DFT results

When C3H5N9 [P-1] is calculated with HSE06+D3, the volume is 9.8 A^3/atom. In the lab, C3H5N9 (P-1) shows a volume of 9.92 Å³/atom (150 K, diffraction).
When Al2Ga2S5Se [C2] is calculated with mBEEF, the volume is 18.2 A^3/atom.
We ran r2SCAN+D3(BJ) on PtTaS2Se2 [C2/m] and found that its volume is 21.1 A^3/atom.
When NbReSTe3 [P3m1] is calculated with rVV10, the volume is 24.9 A^3/atom.
When C2H6N10S2 [P-1] (under biaxial strain of +0.5% in the (001) plane) is calculated with HSE06+D3, the volume is 10.8 A^3/atom.
We ran PET-OMat-S (machine-learned potential) on Ta2Ni5Pd5 [Pmmm] (under uniaxial strain of -1% in the [010] direction) and found that its volume is 13.7 A^3/atom.
We ran r²SCAN on Nb7Ru [Im-3m] and found that its volume is 17.3 A^3/atom.
We ran GGA-PBEsol on Cr2RuPt [Pmmm] and found that its volume is 12.7 A^3/atom.
When Pd8Ni3Pt [P1] (-0.8% uniaxial strain along [100]) is calculated with GGA-PBEsol, the volume is 13.7 A^3/atom.
We ran rev-vdW-DF2 on As2S2Se [R-3m] (under biaxial strain of -0.75% in the (0001) plane) and found that its volume is 21.2 A^3/atom.
We ran GGA-PBEsol on TaCu4Al3 [P4/mmm] and found that its volume is 13.2 A^3/atom.
When TaNb [I41/amd] is calculated with r²SCAN, the volume is 18.0 A^3/atom.